Calculated properties

[DFT-r2SCAN] CaZn2 (Imma): volume = 20.6 Å³/atom
[DFT-r2SCAN] CsIr2As2 (No. 139): volume = 24.1 Å³/atom
[DFT-r2SCAN] RaPdZn (No. 187): volume = 28.1 Å³/atom
[optB86b-vdW] TlBiO2Cl2 (No. 51): volume = 17.8 Å³/atom
[DFT-r2SCAN] W3B2 (Cmmm), no spin: volume = 11.5 Å³/atom
[r²SCAN+rVV10] Ti3As2S6 (No. 166): volume = 20.5 Å³/atom
[DFT-r2SCAN] cadmium pyroarsenate (No. 227): volume = 10.6 Å³/atom; vs measured: Cd2As2O7 (C2/m): volume = 13.55 Å³/atom (293 K, diffraction)
[DFT-r2SCAN] TlAlCr2O8 (No. 12): volume = 14.9 Å³/atom
[HSE06+D3] Zn2TaN3 (P-3m1): volume = 11.3 Å³/atom
[DFT-PBEsol] CdZn25OS25 (No. 146): volume = 19.1 Å³/atom
[DFT-r2SCAN] SrTe3O8 (No. 84): volume = 13.3 Å³/atom; vs measured: volume = 13.15 Å³/atom (295 K, diffraction)
[DFT-r2SCAN] PbAs2O6 (P63/mcm): volume = 12.7 Å³/atom
[DFT-PBE] BaMgSi (No. 129): volume = 28.4 Å³/atom; vs measured: volume = 27.88 Å³/atom (diffraction)
[r²SCAN+rVV10] SnGeSeS (P21/m): volume = 24.2 Å³/atom
[DFT-PBE] LaThTc3Os (P-3m1): volume = 19.5 Å³/atom
[DFT-r2SCAN] K2Cu9S6 (No. 25): volume = 17.7 Å³/atom
[r²SCAN+rVV10] β-zirconium nitride bromide: volume = 18.7 Å³/atom; vs measured: ZrNBr (Pmmn): volume = 21.37 Å³/atom (diffraction)
[r²SCAN+rVV10] NaBaSrPt (No. 156): volume = 42.0 Å³/atom
[r²SCAN+rVV10] Ce2BiN2 (I4/mmm): volume = 21.3 Å³/atom
[r²SCAN+rVV10] La2Th3N5 (No. 139): volume = 17.6 Å³/atom
[DFT-r2SCAN] Li3InO3 (No. 148): volume = 10.0 Å³/atom; vs measured: Li3InO3 (P-3c1): volume = 9.91 Å³/atom (diffraction)
[DFT-r2SCAN] Pr3Al4Si6 (No. 164): volume = 21.2 Å³/atom
[r²SCAN+rVV10] Rb2HfI6 (Fm-3m): volume = 41.9 Å³/atom
[r²SCAN+rVV10] TiMoN2 (No. 166): volume = 9.7 Å³/atom
[r²SCAN+rVV10] AgAuTe2 (No. 123): volume = 23.9 Å³/atom
[DFT-PBE] CsRh2TlPb5 (Cmmm): volume = 31.3 Å³/atom
[r²SCAN+rVV10] TlPb2O2Br3 (No. 12): volume = 24.8 Å³/atom
[DFT-PBE] K3Cu4Se4 (No. 10): volume = 24.8 Å³/atom
[r²SCAN+rVV10] Ba2ScAgSi2 (No. 115): volume = 27.3 Å³/atom
[DFT-r2SCAN] MgNiSi (No. 62): volume = 14.1 Å³/atom
[DFT-r2SCAN] CaYS2 (No. 166): volume = 21.9 Å³/atom
[DFT-r2SCAN] Ca2MgSb2 (Pnma): volume = 30.1 Å³/atom